A (0001) surface slab of CoCu2 (≈13-Å-thick layer, film plane {111} in the underlying cubic frame, outermost Cu exchanged for Au) was studied in DFT-LDA, where its total magnetic moment per atom equals 0.55 μ_B/atom.

Zn substituting for Ga (site 2 of 3) in Ga3AlO6 in Cm (16.7% Zn) was studied in r2SCAN meta-GGA, where its calculated largest energy gap near the Fermi level equals 3.225 eV and its calculated energy separation between the highest filled and lowest empty states equals 0.000 eV. Measurements on Al0.5Ga1.5O3 (alloy, monoclinic beta, C2/m) find a band gap of 5.15 eV (film, XPS energy loss onset).

Within DFT (PBE), the (11-20) face of Ga3NAs2 in P3m1 (7.5-Å-thick slab) is found to have an ionization potential of 5.05 eV.

A 2D sheet of 3R-WS2 (3-layer-thick film) was studied in HSE06@PBE (remark: doubtful), where its ionization potential equals 5.35 eV. As measured, WS2 (R3m) has an ionisation energy of 5.74 eV (film, 1 layer).

Within rev-vdW-DF2, aluminum incorporated on the germanium sublattice (AlGe) in GeSb2S4 in R3m (1 out of 4) is found to have a lattice parameter a of 3.880 Å, a c of 37.92 Å, a mean dopant–neighbour distance over the 3 closest atoms of 2.234 Å and a relative change in volume per atom of 1.527 %.

Within PET-OMAD-S (machine-learned potential), In3Ga2P3As2 in Imm2 is found to have a modulus of rigidity (Hill average) of 31.53 GPa and a VRH Young's modulus of 81.30 GPa.

A 2D sheet of TiSnS4 in C2/m (1-layer) was studied in DFT-LDA, where its N(E) within ~0.2 eV of E_F equals 0.158 states/eV per atom.

The (0001) face of GaP in R-3m (18.9-Å-thick slab) was studied in DFT-LDA, where its mean nearest-neighbour distance equals 2.292 Å, its vertical distance between the film's topmost and bottommost nuclei equals 16.56 Å and its shortest interatomic contact equals 2.211 Å.

Within SCAN, titanium incorporated on the scandium sublattice (TiSc) in hexagonal Laves phase ScRu2 (8.33% Ti doping) is found to have a N(E) within ~0.4 eV of E_F of 0.953 states/eV per atom.

WTeMo2O12 in Cm was studied in HSE06 hybrid DFT (remark: doubtful: it includes the strain energy of another functional's geometry), where its E_mix (ref. WMoO6 and TeMoO6, both Cmm2) equals 0.908 meV/atom.

Within PBE+D3(BJ), a 2D sheet of Sb2Te3 in R-3m (1-layer) is found to have an ionization potential of 4.89 eV.

Within DFT-LDA, a sheet of Ga2TeSe in P3m1 (3 layers) (remark: doubtful) is found to have an ionization potential of 4.70 eV.